DFT results

| Compound | Space group | Case | Method | Result | lab value |
|---|---|---|---|---|---|
| cubic molybdenum manganese carbide (Mo3Mn3C) | No. 227 | - | DFT-r2SCAN | magnetization M 0.4 Bohr magnetons per atom | - |
| rhombohedral As2Se3 | No. 166 | - | DFT-HSE06 | calculated minimum direct band gap 1.02 eV | As2Se3 (phase not stated): smallest direct gap 2.2 eV (single crystal, optical absorption and photoconduction) |
| cubic ordered Hf0.25Ti0.75Os | No. 229 | - | DFT-r2SCAN | r2SCAN resistivity of a square wire of width 8 nm at 300 K 33.8 uOhm cm | - |
| monoclinic RbSeCN | No. 8 | - | DFT-HSE06 | calculated minimum direct band gap 4.78 eV | - |
| rhombohedral Ti2B2C | No. 166 | - | DFT (LDA) | atomic volume 9 Å3/atom | - |
| monoclinic MoTiHg3O2F8 | No. 7 | - | r²SCAN with independent particles and HSE06's gap, at long wavelengths | long-wavelength birefringence in the independent-particle approximation 0.418; static refractive index in the independent-particle approximation 2.00 | - |
| rhombohedral lead titanium oxide (PbTiO3) | No. 160 | - | DFT-r2SCAN | calculated minimum direct band gap 2.73 eV | - |
| Sr4H4I3Br | P4mm | - | r²SCAN+rVV10 | ρ_calc 4.56 g/cm^3; energy above the lowest-energy combination of other phases 9 meV/atom; cohesive energy 3.35 eV atom⁻¹ | - |
| monoclinic potassium yttrium scandium selenide (K2YScSe4) | No. 10 | - | the Bethe-Salpeter equation (on r²SCAN's bands) | lowest singlet exciton binding energy from the Bethe–Salpeter equation 0.245 eV; energy of the first non-dark singlet exciton relative to the lowest singlet 0.000 meV; singlet–triplet exchange splitting of the lowest exciton 28.7 meV | - |
| monoclinic HgK2P2O7 | No. 15 | window: 120 400 | DFT-r2SCAN | phonon frequency ω of the strongest Raman-active mode with 120 < ω < 400 cm⁻¹ 258 cm^-1; scattering efficiency S of the strongest band at Raman shifts from 120 to 400 cm⁻¹ 128.2 10⁻⁹ per cm and steradian; total Raman scattering efficiency in the 120–400 cm⁻¹ range (excluding LO modes) 176.1 10⁻⁹ per cm and steradian; area of the most intense Raman band in the 120–400 cm⁻¹ range as a percentage of the full-spectrum area 27 %; maximum zone-center phonon frequency without the nonanalytic correction 1157 cm^-1 | - |
| orthorhombic Ba-Cu-Sn compound BaCuSn2 | No. 63 | - | DFT-PBEsol | ρ(300 K) 34 uOhm cm | - |
| orthorhombic MgCl2O4 | No. 68 | - | r²SCAN+rVV10 | lowest zone-centre optical mode frequency -70 cm^-1; highest Γ-point phonon frequency including LO–TO splitting 907 cm^-1 | - |
| cubic Li-Mg-Ag-Sn compound LiMgAgSn | No. 216 | - | DFT-r2SCAN | magnetization M 0.0 Bohr magnetons per atom | - |
| Li5CuI3Br3 | Cm | - | r²SCAN+D4 | ρ_calc 3.56 g/cm^3 | - |
| orthorhombic KBSe2 | No. 70 | compare: mixture | PBEsol against the same mixture | formation energy with respect to competing phases (PBEsol) 37 meV/atom | - |
| orthorhombic Ca-Pt compound Ca2Pt3 | No. 71 | - | DFT-r2SCAN | atomic volume 21 Å3/atom | - |
| orthorhombic yttrium scandium osmium carbide (YSc2OsC4) | No. 71 | - | BEEF-vdW | atomic volume 12 Å3/atom | - |
| monoclinic Na9H4F5 | No. 12 | - | HSE06+D3 | atomic volume 12 Å3/atom | - |
| rhombohedral lithium magnesium nitride (LiMgN) | No. 166 | - | DFT-HSE06 | calculated band gap 2.7 eV | LiMgN (alloy, Fm-3m): band gap 3.3 eV |
| ThSbN | I4/mmm | wavelength: 1064, thickness: 10 | r²SCAN, for the best-conducting or the mean polarisation | lowest plasmon energy (best-conducting or mean polarization) 10.91 eV | - |
| cubic La-Sn compound La3Sn | No. 221 | - | r²SCAN+rVV10 | atomic volume 31 Å3/atom | volume 33.65 Å³/atom (diffraction) |
| Y3Pd20Si6 | Fm-3m | - | DFT-r2SCAN | maximum zone-center phonon frequency without the nonanalytic correction 374 cm^-1; minimum optical vibrational frequency 51 cm^-1; in-phase vibration frequency of Y and its periodic replicas 133 cm^-1 | - |
| rhombohedral lithium magnesium bismuth antimonide (LiMg4BiSb2) | No. 166 | - | r²SCAN, averaged at 300 K | average effective mass of holes 0.35 m_0 | - |
| tetragonal cesium calcium tantalum oxide (CsCaTaO4) | No. 82 | - | DFT-r2SCAN | formation energy from the elements -2.9 eV atom⁻¹ | - |